Simulation summary

BiPtGd (F-43m); PBE; net magnetic moment μ: 2.33 Bohr magnetons per atom; vs experiment: saturation moment per atom 2.167 μB (single crystal, in a saturating field, 1.4 K, high-field magnetisation)
Au2As3 (C2/m); PET-OMat-S (machine-learned potential); incompressibility: 62 GPa
V2TiHfO8 (Pm); PBEsol0; maximum local spin moment: 1.003 μ_B
BiIn2Pd2 (P3m1); PW91; mean density of states in a window of roughly ±0.4 eV centred on EF: 0.428 states/eV per atom
Al3P2As (P3m1), germanium substituting for arsenic, 1/4 substitution; r2SCAN+D3(BJ)-ATM (remark: doubtful: the moment doesn't fit the electron count, so bands are partly filled on this k-mesh); net μ_spin per cell: 0.556 μ_B; maximum local spin moment: 0.104 μ_B
AgYSb2 (P4/nmm); PBEsol; unit cell dimension a: 4.292 Å; c: 10.19 Å; mass density: 7.794 g cm⁻³; nearest-neighbor distance averaged over all atoms: 2.968 Å; shortest interatomic contact: 2.850 Å; vs experiment: a = 4.276, c = 10.48 Å (polycrystal, quoted from Sologub et al.)
GeScSbSe4 (R3m), freestanding sheet, 1L; PBE+D3(BJ) (remark: doubtful); VBM depth below vacuum: 4.93 eV
InAl4As3Sb2 (Cm); PBE+D3(BJ) (remark: doubtful: it includes the strain energy of another functional's geometry); ΔEf: -0.22 eV per atom